First-principles data

Crystal; Space group; System; Functional; Remark; Result; measured
B2PN; P-4m2, #115; -2.4% isotropic strain within the (001) plane; PET-OMat-S (machine-learned potential); without LO-TO splitting; ω_max(Γ) 913 1/cm; -
CsKPtF6; F-43m, #216; uniaxially strained by +3% along [111]; rSCAN; -; theoretical direct band gap 3.228 eV; -
TiSi; Cmmm, #65; +1% isotropic strain within the (100) plane; GGA-PBEsol; -; "D(E) averaged from about 0.2 eV below to about 0.2 eV above E_F 0.555 states/eV per atom; elastic strain energy 1.686 meV atom⁻¹; average in-plane stress (tensile positive) 1.994 GPa"; -
2H-SiC; P63mc; +1% biaxial strain in the (0001) plane; GFN1-xTB (tight binding); -; volume 11.5 Å3/atom; unstrained SiC (P63mc): volume 10.34 Å³/atom (diffraction)
Hf3N2O3; Cmcm; at 6 GPa; MACE-MPA-0 (machine-learned potential); -; volume 13.7 Å3/atom; -
Cu5ZnO6; Amm2, #38; -; MACE-MPA-0 (machine-learned potential); without LO-TO splitting; ω_max(Γ) 510 1/cm; -
ZnHgSeTe; Pmm2, #25; -1% isotropic strain within the (100) plane; GGA-PBE; -; "a 4.391 Å; unit cell dimension b 4.362 Å; unit cell dimension c 6.184 Å; theoretical density 6.625 g/cm³; nearest-neighbor distance averaged over all atoms 2.612 Å; shortest Se nearest-neighbour distance 2.542 Å"; -
CuAlAsCl; R3m; +1.2% biaxial strain in the (0001) plane; PET-OMat-S (machine-learned potential); -; "elastic strain energy 2.228 meV atom⁻¹; average in-plane stress (tensile positive) 1.293 GPa"; -
PbB2SnO6; R-3, #148; -; SevenNet-0 (machine-learned potential); -; frequency of the lowest Γ-point optical mode (negative values denote imaginary frequencies) 76.09 1/cm; -
Bi2InSbTe6; -; two-dimensional crystal, biaxially strained in plane by +1%; optB88-vdW; -; theoretical direct band gap 0.882 eV; -
Pt2GeSi; Pmma, #51; -2% isotropic strain within the (001) plane; GGA-PBEsol; -; "D(E) averaged from about 0.2 eV below to about 0.2 eV above E_F 0.158 states/eV per atom; average in-plane stress (tensile positive) -6.224 GPa"; -
Hf2ZrNb2N5; R3m, #160; uniaxially strained by +3.6% along [11-20]; GGA-PBEsol; -; "unit cell dimension c 38.11 Å; theoretical density 10.41 g/cm³; nearest-neighbor distance averaged over all atoms 2.206 Å; shortest Nb nearest-neighbour distance 2.194 Å; longest Nb bond length in the first coordination shell 2.265 Å; mean strain normal to the load axis -1.065 %"; -
In2GeSiO7; Cm; -; WC; -; m_h* (harmonic average over directions) 2.056 m₀; -
alpha-SeBr; -; biaxially strained by +1.6% in the (010) plane, cell otherwise fixed; rev-vdW-DF2; -; conduction-band effective mass 0.78 m₀; -
Cu2ScAlO4; P-3m1, #164; -; LDA; -; theoretical direct band gap 2.223 eV; -
gray selenium (Se); -; under 1.5 GPa; r²SCAN+D3(BJ); -; volume 24.8 Å3/atom; Se (P3121) at ambient pressure: volume 26.10 Å³/atom (diffraction)
Ga4SeS3; P-3m1; P-3m1 order with 0% unlike pairs; rev-vdW-DF2; doubtful: it includes the strain energy of another functional's geometry; E_form -0.73 eV per atom; -
willemite-II Si3N4; -; under 20 GPa; PBEsol+D3(BJ); -; theoretical E_gap 4.03 eV; Si3N4 (amorphous) at ambient pressure: band gap 5.0 eV (298 K)
PtIr3; P2/m, #10; at the lattice parameters of PtNi3; GGA-PBE; -; "D(E) averaged from about 0.2 eV below to about 0.2 eV above E_F 1.051 states/eV per atom; mean Fermi speed 5.467 10⁵ m/s"; -
MoGeSi; I4mm; -; GGA-PBE; -; D(E) averaged from about 0.2 eV below to about 0.2 eV above E_F 0.139 states/eV per atom; -
In2NI; R3m, #160; -; PBE+D3(BJ); -; "a 3.692 Å; unit cell dimension c 26.27 Å; theoretical density 5.952 g/cm³; nearest-neighbor distance averaged over all atoms 2.623 Å"; -
VF2; P42/mnm; -; GGA-PBE; without LO-TO splitting; ω_max(Γ) 455 1/cm; -
NiAs-type PtBi; P63/mmc; -; LDA; -; volume 22.2 Å3/atom; volume 22.13 Å³/atom (diffraction)
TaNbAsP; Imm2, #44; -1.5% isotropic strain within the (001) plane; r²SCAN; -; "a 3.326 Å; unit cell dimension b 3.352 Å; unit cell dimension c 11.78 Å; theoretical density 9.608 g/cm³; nearest-neighbor distance averaged over all atoms 2.541 Å; shortest Nb nearest-neighbour distance 2.541 Å"; -